Relaxed structures from a DFT study of interstitial Mn in Cu2O (Pn-3m)

They can include metastable forms and reference structures, such as a clean host or a free molecule. Learned potentials proposed many of the starting structures, and made any amorphous part.

A periodic cell (36 Cu, 1 Mn and 18 O atoms, charge +1, net moment 4 μB), relaxed in DD-RSH-CAM:
55
Lattice="0 -4.2466 -8.4931 -8.4931 0 4.2466 -4.2466 8.4931 0" pbc="T T T"
O -3.366 1.267 -7.216
Cu -4.266 -2.152 -6.436
Cu -6.486 4.258 -6.352
Cu -2.322 0.056 -6.236
Cu -4.452 2.264 -6.166
O -1.207 -1.156 -5.402
O -5.326 -1.13 -5.327
O -9.55 3.128 -5.22
O -5.529 3.289 -5.124
Cu -8.348 -0.264 -4.452
Cu -6.363 -2.211 -4.253
Cu -2.111 2.028 -4.292
Cu -2.182 -2.187 -4.246
Cu -4.276 -0.069 -4.234
Cu -6.508 2.056 -4.179
Cu -8.495 4.219 -4.199
Cu -4.287 4.246 -4.167
Cu -10.75 2.482 -3.957
O -7.471 -3.24 -3.183
O -7.551 0.883 -3.232
O -3.164 0.977 -3.189
O -7.422 5.249 -3.133
Cu -8.579 -2.193 -2.169
Cu -6.416 -0.117 -2.198
Cu -2.1 -0.144 -2.185
Cu -8.546 2.007 -2.163
Cu -4.202 2.091 -2.151
Cu -6.346 4.203 -2.087
Cu -10.632 4.256 -2.06
Cu -4.153 6.229 -2.08
Cu -8.501 6.308 -2.122
O -5.335 -1.127 -1.111
O -9.541 3.124 -1.088
O -5.222 3.181 -1.075
O -5.275 7.322 -1.088
Cu -8.49 -0.2 -0.161
Mn -1.983 1.944 -0.217
Cu -6.254 1.991 -0.157
Cu -4.244 -0.08 -0.065
Cu -8.448 4.193 -0.054
Cu -10.589 6.275 -0.031
Cu -6.402 6.337 0.003
Cu -4.261 8.413 -0.005
Cu -4.581 4.368 0.243
O -7.207 0.728 0.764
O -3.2 1.045 0.961
O -11.565 5.189 1.083
O -7.463 5.276 1.078
Cu -8.23 1.783 1.809
Cu -10.38 3.972 1.814
Cu -6.26 -0.167 2.045
Cu -6.399 4.201 2.134
Cu -8.536 6.282 2.19
O -9.258 2.848 2.832
Cu -10.763 4.459 4.059

A periodic cell (36 Cu, 1 Mn and 18 O atoms, net moment 5 μB), relaxed in DD-RSH-CAM:
55
Lattice="0 -4.2466 -8.4931 -8.4931 0 4.2466 -4.2466 8.4931 0" pbc="T T T"
O -3.404 1.258 -7.232
Cu -4.145 -2.114 -6.534
Cu -6.458 4.211 -6.31
Cu -4.443 2.266 -6.149
Cu -2.277 0.21 -6.01
O -5.247 -1.112 -5.404
O -1.111 -1.142 -5.366
O -9.534 3.047 -5.208
O -5.497 3.275 -5.067
Cu -8.428 -0.207 -4.418
Cu -6.305 -2.182 -4.331
Cu -2.151 -2.171 -4.291
Cu -4.288 -0.04 -4.246
Cu -2.17 2.097 -4.213
Cu -8.519 4.203 -4.233
Cu -6.518 2.078 -4.124
Cu -10.726 2.234 -4.065
Cu -4.271 4.269 -4.133
O -7.413 -3.206 -3.251
O -7.588 0.931 -3.189
O -3.21 0.997 -3.156
O -7.481 5.313 -3.227
Cu -8.52 -2.167 -2.2
Cu -4.296 -2.154 -2.179
Cu -2.12 -0.171 -2.238
Cu -6.436 -0.084 -2.193
Cu -6.449 4.248 -2.164
Cu -8.592 2.035 -2.113
Cu -4.234 2.155 -2.127
Cu -10.645 4.249 -2.109
Cu -4.186 6.274 -2.092
O -5.353 -1.123 -1.134
O -9.613 3.144 -1.056
O -5.342 3.254 -1.13
O -5.296 7.356 -1.083
Mn -1.84 1.726 -0.316
Cu -6.247 1.999 -0.182
Cu -8.395 -0.22 -0.126
Cu -4.254 -0.113 -0.067
Cu -8.505 4.203 -0.033
Cu -10.594 6.281 -0.038
Cu -6.463 6.399 -0.01
Cu -4.759 4.544 0.148
Cu -2.489 4.009 0.155
O -7.109 0.707 0.781
O -3.128 0.93 0.935
O -11.577 5.243 1.103
O -7.459 5.268 1.054
Cu -8.13 1.798 1.792
Cu -10.411 4.048 1.965
Cu -6.202 -0.217 2.059
Cu -6.395 4.2 2.121
Cu -8.512 6.247 2.186
O -9.174 2.846 2.793
Cu -12.643 8.364 4.211

A periodic cell (36 Cu, 1 Mn and 18 O atoms, charge -1, net moment 4 μB), relaxed in DD-RSH-CAM:
55
Lattice="0 -4.2466 -8.4931 -8.4931 0 4.2466 -4.2466 8.4931 0" pbc="T T T"
O -3.141 0.966 -7.264
Cu -4.2 -2.042 -6.408
Cu -6.327 4.31 -6.447
Cu -4.251 2.025 -6.275
Cu -2.116 -0.099 -6.188
O -5.424 3.072 -5.359
O -5.336 -1.01 -5.271
Cu -8.64 3.78 -5.235
O -1.111 -1.137 -5.086
O -7.624 5.225 -4.813
Cu -10.702 1.922 -4.269
Cu -4.445 4.147 -4.26
Cu -6.461 -1.948 -4.189
Cu -8.471 0.048 -4.186
Cu -6.445 2.066 -4.194
Cu -8.296 -4.103 -4.075
Cu -4.281 -0.062 -4.095
Cu -2.233 1.984 -4.088
Cu -2.182 -2.023 -3.669
Mn -8.667 5.159 -3.212
O -7.298 -3.045 -2.979
O -3.232 0.945 -2.956
O -7.443 1.025 -3.047
Cu -8.41 2.682 -2.504
Cu -4.292 2.159 -2.058
Cu -4.305 6.346 -2.094
Cu -6.388 0.003 -1.967
Cu -1.989 0.022 -1.956
Cu -8.502 -2.091 -1.943
Cu -10.753 4.146 -1.907
Cu -6.528 4.636 -1.894
Cu -7.934 6.726 -1.564
O -5.306 3.339 -1.095
O -5.354 -1.035 -0.862
O -9.707 2.99 -0.938
O -5.047 7.572 -0.898
Cu -2.024 2.248 -0.087
Cu -8.491 4.13 -0.119
Cu -8.531 0.056 0.039
Cu -6.331 2.245 -0.044
Cu -10.746 6.3 0.015
Cu -4.291 0.131 0.074
Cu -4.21 4.229 0.081
Cu -6.121 6.436 0.133
O -3.083 1.191 0.916
O -7.308 5.203 0.87
O -7.428 1.192 0.984
O -11.883 5.214 1.009
Cu -8.646 6.009 1.802
Cu -6.566 -0.144 1.9
Cu -10.723 4.208 2.041
Cu -8.463 2.236 2.072
Cu -6.344 4.245 2.091
O -9.976 6.902 2.711
O -9.493 3.333 3.118

A periodic cell (36 Cu, 1 Mn and 18 O atoms, charge +1, atomic moments summing to 3.9 μB), relaxed in r2SCAN with forces of up to 0.11 eV/Å left:
55
Lattice="0 -4.2466 -8.4931 -8.4931 0 4.2466 -4.2466 8.4931 0" pbc="T T T"
O -3.449 1.255 -7.226
Cu -4.206 -2.073 -6.481
Cu -6.468 4.364 -6.337
Cu -4.506 2.314 -6.168
Cu -2.362 0.162 -6.109
O -1.232 -1.145 -5.417
O -5.282 -1.086 -5.346
O -9.576 3.058 -5.182
O -5.577 3.334 -5.094
Cu -8.368 -0.254 -4.459
Cu -6.314 -2.159 -4.265
Cu -2.202 -2.19 -4.266
Cu -2.141 2.038 -4.267
Cu -4.263 -0.039 -4.207
Cu -6.548 2.082 -4.157
Cu -8.512 4.185 -4.202
Cu -4.3 4.256 -4.134
Cu -10.809 2.364 -3.996
O -7.438 -3.189 -3.226
O -7.577 0.876 -3.226
O -7.459 5.257 -3.151
O -3.15 0.979 -3.136
Cu -8.556 -2.155 -2.187
Cu -2.062 -0.189 -2.189
Cu -6.402 -0.09 -2.186
Cu -8.609 1.992 -2.181
Cu -4.175 2.13 -2.119
Cu -6.377 4.202 -2.113
Cu -10.652 4.258 -2.108
Cu -4.134 6.175 -2.051
Cu -8.513 6.331 -2.106
O -5.308 -1.074 -1.07
O -9.598 3.116 -1.105
O -5.245 3.215 -1.066
O -5.258 7.265 -1.069
Mn -1.869 1.929 -0.303
Cu -8.484 -0.234 -0.183
Cu -6.236 1.963 -0.18
Cu -4.192 0.007 -0.069
Cu -8.5 4.178 -0.069
Cu -2.342 4.249 -0.041
Cu -10.576 6.282 -0.031
Cu -6.431 6.328 0.011
Cu -4.224 8.408 -0.024
Cu -4.676 4.438 0.226
O -7.142 0.642 0.712
O -3.113 1.153 0.912
O -11.533 5.174 1.091
O -7.503 5.253 1.061
Cu -8.184 1.654 1.804
Cu -10.359 3.951 1.857
Cu -6.206 -0.239 2.018
Cu -6.395 4.23 2.132
Cu -8.561 6.234 2.203
O -9.149 2.824 2.784

A periodic cell (36 Cu and 18 O atoms), relaxed in DD-RSH-CAM:
54
Lattice="0 -4.2466 -8.4931 -8.4931 0 4.2466 -4.2466 8.4931 0" pbc="T T T"
Cu -0.008 -4.235 -8.473
O -3.215 1.1 -7.391
Cu -4.262 -2.107 -6.357
Cu -6.379 0.013 -6.351
Cu -2.15 0.022 -6.35
Cu -4.28 2.159 -6.326
Cu -6.395 4.276 -6.34
O -5.326 -1.055 -5.29
O -1.087 -1.054 -5.304
O -9.568 3.184 -5.283
O -5.341 3.218 -5.26
Cu -6.383 -2.118 -4.226
Cu -2.139 -2.117 -4.233
Cu -8.506 -0.005 -4.234
Cu -4.265 0.011 -4.23
Cu -10.637 2.132 -4.219
Cu -6.401 2.143 -4.209
Cu -2.138 2.137 -4.223
Cu -8.504 4.248 -4.221
Cu -4.261 4.273 -4.204
O -7.44 -3.176 -3.159
O -7.46 1.067 -3.158
O -3.202 1.073 -3.168
O -7.44 5.314 -3.162
Cu -8.513 -2.114 -2.112
Cu -4.255 -2.114 -2.106
Cu -6.39 0.009 -2.104
Cu -2.136 0.012 -2.111
Cu -8.512 2.132 -2.094
Cu -4.247 2.143 -2.101
Cu -10.627 4.254 -2.1
Cu -6.369 4.262 -2.1
Cu -4.252 6.391 -2.1
O -5.318 -1.049 -1.05
O -9.566 3.199 -1.033
O -5.301 3.208 -1.038
O -5.32 7.449 -1.046
Cu -8.506 0.003 0.003
Cu -4.259 0.018 0.01
Cu -6.364 2.135 0.015
Cu -2.128 2.13 0.005
Cu -8.502 4.263 0.026
Cu -4.243 4.274 0.026
Cu -10.619 6.39 0.025
Cu -6.377 6.388 0.019
O -7.428 1.059 1.062
O -3.2 1.084 1.073
O -11.675 5.332 1.096
O -7.436 5.327 1.083
Cu -6.376 -0.001 2.138
Cu -8.487 2.115 2.12
Cu -10.612 4.252 2.141
Cu -8.502 6.377 2.148
O -9.549 3.172 3.183

A periodic cell (36 Cu, 1 Mn and 18 O atoms, charge +2, net moment 5 μB), relaxed in DD-RSH-CAM with forces of up to 0.25 eV/Å left:
55
Lattice="0 -4.2466 -8.4931 -8.4931 0 4.2466 -4.2466 8.4931 0" pbc="T T T"
O -3.07 0.974 -7.518
Cu -4.146 -2.12 -6.479
Cu -2.042 -0.114 -6.434
Cu -4.109 1.998 -6.418
Cu -6.226 4.143 -6.383
Cu -6.33 -0.101 -6.313
O -1.021 -1.208 -5.354
O -5.289 -1.311 -5.255
O -5.171 3.029 -5.346
O -9.557 3.425 -5.262
Cu -2.158 -2.201 -4.272
Cu -8.706 0.242 -4.272
Cu -6.134 1.867 -4.26
Cu -10.591 2.184 -4.292
Cu -7.725 3.554 -4.281
Cu -4.232 4.188 -4.26
Mn -5.307 -3.189 -4.246
Cu -7.085 -1.396 -4.217
Cu -4.271 -0.131 -4.223
Cu -2.128 2.069 -4.194
Cu -12.677 4.246 -4.235
O -7.189 -3.227 -3.252
O -3.236 0.99 -3.181
O -7.423 1.057 -3.172
O -7.651 5.314 -3.243
Cu -8.351 -2.233 -2.152
Cu -6.484 4.297 -2.166
Cu -6.395 0.001 -2.065
Cu -2.156 -0.009 -2.069
Cu -8.449 2.125 -2.071
Cu -4.285 2.113 -2.139
Cu -4.325 6.393 -2.102
Cu -10.613 4.187 -1.964
Cu -8.468 6.398 -1.974
O -5.369 3.236 -1.129
O -5.315 -1.02 -0.961
O -5.335 7.44 -0.995
O -9.497 3.137 -0.95
Cu -8.521 -0.056 -0.053
Cu -4.224 4.222 -0.07
Cu -6.4 2.147 -0.047
Cu -2.051 2.107 -0.032
Cu -4.19 0.017 0.053
Cu -8.486 4.265 0.127
Cu -10.65 6.395 0.052
Cu -6.381 6.368 0.095
O -7.516 1.1 0.993
O -3.026 1.014 1.075
O -11.772 5.343 1.058
O -7.42 5.319 1.219
Cu -6.427 -0.006 1.975
Cu -8.534 2.17 2.083
Cu -10.688 4.283 2.096
Cu -8.512 6.485 2.181
O -9.584 3.255 3.137
